## Fe3Rh4 in C2/m, (010) surface
r²SCAN results
E_vac − EF: 4.63 eV

## monoclinic CuTaWO7 in P2_1
r²SCAN+rVV10 results
remark: the magnetic order is undecided
magnetization M: 0.05 μB/atom

## LiPbNdIrO6 in P21
r²SCAN results
elastic shear modulus: 44 GPa
Young's modulus E: 115 GPa

## triclinic Ag2MnCO2F6 in P-1
r²SCAN results
remark: the magnetic order is undecided
magnetization M: 0.25 μB/atom

## tetragonal Fe2NiPt in P4/mmm
r²SCAN results
crystal density: 12.00 g/cc
energy relative to competing phases: 59 meV/atom
cohesive energy: 5.10 eV/atom
Fermi-level density of states: 0.67 per eV per atom

## monoclinic Sr2BiFeO6 in P2_1/c, gap: HSE06, wavelength: 589, thickness: 500
r²SCAN+U results
theoretical Kane energy at the minimum direct band gap: 0.00 eV

## tetragonal NbCrGe in P4/nmm
r²SCAN results
magnetization M: 0.00 μB/atom

## monoclinic YHf3N5 in C2/m
r²SCAN results
crystal density: 10.14 g/cc
energy relative to competing phases: -11 meV/atom
cohesive energy: 7.16 eV/atom
Fermi-level density of states: 0.01 per eV per atom

## orthorhombic MoFeSi in Pnma
GGA-PBEsol results
bulk modulus K: 266 GPa

## orthorhombic CaTi2O4 in Cmcm
r²SCAN+U results
average volume per atom: 11.1 Å3/atom
lab value: volume = 10.87 Å³/atom (diffraction)

## orthorhombic PdGaS3 in Imm2
r²SCAN+rVV10 results
crystal density: 4.16 g/cc
energy relative to competing phases: 61 meV/atom
cohesive energy: 3.89 eV/atom

## double perovskite NiMnSc2O6
r²SCAN+U results
crystal density: 5.05 g/cc
energy relative to competing phases: 22 meV/atom

## rhombohedral Sr2RuIO6 in R-3
r²SCAN results
formation energy: -1.80 eV/atom

## orthorhombic Zn2AlO2(AsO4) in Pmn2_1
r²SCAN+rVV10 results
average volume per atom: 10.3 Å3/atom

## Ti2ON2 in P1
HSE results
formation energy: -2.02 eV/atom

## orthorhombic Ta3BC2 in Cmcm
r²SCAN results
elastic shear modulus: 205.6 GPa
Young's modulus E: 507 GPa

## monoclinic K2Co(SeO3)2 in C2/m
r²SCAN+U results
average volume per atom: 17.0 Å3/atom

## orthorhombic MnAlB in Cmcm
r²SCAN results
formation energy: -0.30 eV/atom

## monoclinic GeSiO4 in P2/c, (110) surface plane
r²SCAN results
surface energy σ: 1.50 J m-2

## rhombohedral scandium aluminate in R3c
r²SCAN results
crystal density: 4.08 g/cc
energy relative to competing phases: 55 meV/atom
cohesive energy: 6.76 eV/atom
lab value: ScAlO3 (perovskite, Pnma): density = 4.28 g/cm³

## Cd17Br32 in R-3m
r²SCAN+rVV10 results
formation energy: -0.99 eV/atom

## trigonal Y2PtGeRu2O12 in P312
r²SCAN+rVV10 results
maximum on-site magnetic moment: 1.55 μB
magnetic polarization J: 0.00 T
energy advantage of parallel spin alignment over the best alternative arrangement: -21 meV per magnetic atom

## ferrous metasilicate orthopyroxene
r²SCAN+U+rVV10 results
bulk modulus K: 110 GPa
lab value: bulk modulus = 101 GPa (295 K, Voigt-Reuss-Hill average of measured elastic constants)

## rhombohedral MgVSe2 in R-3m
r²SCAN results
average volume per atom: 19.7 Å3/atom

## tetragonal Li2BeCl4 in I-42m
r²SCAN results
crystal density: 1.80 g/cc
energy relative to competing phases: 6 meV/atom
cohesive energy: 3.63 eV/atom

## tetragonal dicalcium silicate in P4/mmm
r²SCAN results
bulk modulus K: 178 GPa
lab value: Ca2SiO4 (P21/c): bulk modulus = 103 GPa (powder)

## tetragonal Mn2SiO5 in I4_1/a, (001) surface plane, differently terminated
r²SCAN results
remark: may be polar
surface energy σ: 2.59 J m-2

## orthorhombic YMgSiH in Pnma
r²SCAN+rVV10 results
average volume per atom: 16.4 Å3/atom

## hexagonal HfTi2CdC2 in P6_3/mmc
r²SCAN results
elastic shear modulus: 88.3 GPa
Young's modulus E: 220 GPa

## rhombohedral Ga7Te10 in R32
HSE results
theoretical band gap: 1.59 eV

## Au2SbSe3 in Cm
r²SCAN+rVV10 results
average volume per atom: 24.6 Å3/atom

## triclinic AgZn5C3 in P1
r²SCAN results
crystal density: 6.44 g/cc
energy relative to competing phases: 34 meV/atom
cohesive energy: 3.66 eV/atom
Fermi-level density of states: 0.17 per eV per atom